Calculated properties

compound; space group; system; functional; V/N [Å³/atom]; lab value
BCl3; P6_3/m, #176; at 1 GPa; HSE06+D3; 24.9; BCl3 (P63/m) at ambient pressure: volume = 26.21 Å³/atom (diffraction)
RhGa3; Pm-3m, #221; -; SCAN; 14.5; RhGa3 (Cmc21): volume = 15.56 Å³/atom (diffraction)
Hf2ZrTe3H6; Cm, #8; -; PBEsol; 13.4; -
Sr2P2O7; C2/m, #12; -; AM05; 14.7; Sr2P2O7 (Pna21): volume = 14.42 Å³/atom (diffraction)
Cu3Sb; I4/mmm, #139; -; PET-OMat-S (machine-learned potential); 14.8; -
BaPt2Au3; Cmmm, #65; -; PET-OMat-S (machine-learned potential); 21.5; -
HfZr2PbO8; I-42m, #121; -; r²SCAN+rVV10; 11.6; -
Li3YAs2; C2/m, #12; -; PET-MAD-S 1.6+D3(BJ) (machine-learned potential); 17.0; -
Ca4Zr3PbO12; Im-3m, #229; -; WC; 13.9; -
Fr2MoOCl5; I4mm, #107; -; r2SCAN; 31.8; -
KAuO2; C2/m, #12; -; SevenNet-0+D3(BJ) (machine-learned potential); 17.1; KAuO2 (Pmmm): volume = 15.75 Å³/atom (diffraction)
ordered Mg0.25Cd0.75S0.5Se0.5; R3m, #160; -; vdW-DF3-opt1; 26.1; -
Ta8CuRuRh2; I4/mmm, #139; -; HSE06; 16.5; -
MnGaP2O8; C2, #5; -; HSE06; 14.3; -
Zr2TiSSe5; Cm, #8; at 2 GPa; LDA; 21.1; -
W8AlC3; P422, #89; -; PBEsol; 12.6; -